First-principles data

We ran a test of r2SCAN+U's magnetic order (no splitting calculated) on ZnCo(PO<sub>4</sub>)(OH) (P-1, no. 2) and found that its mean altermagnetic splitting in HSE06 is 0.000 eV. When K<sub>2</sub>TiO<sub>3</sub> (Cmc2<sub>1</sub>, no. 36) is calculated with r2SCANh, the theoretical band gap is 5.17 eV. Experimentally, Sr2InTaO6 (P21/c) has a band gap of 3.84 eV (powder, diffuse reflectance). When Sr<sub>2</sub>InTaO<sub>6</sub> (I4/m, no. 87) is calculated with r2SCANh, the theoretical least direct gap is 5.81 eV, the density is 7.06 g/cm³ and the energy above competing phases is 7 meV/atom. When KBaInP<sub>2</sub> (Ima2, no. 46) is calculated with PBE, the density is 3.74 g/cm³, the energy above competing phases is 20 meV/atom and the cohesive energy is 3.05 eV/atom.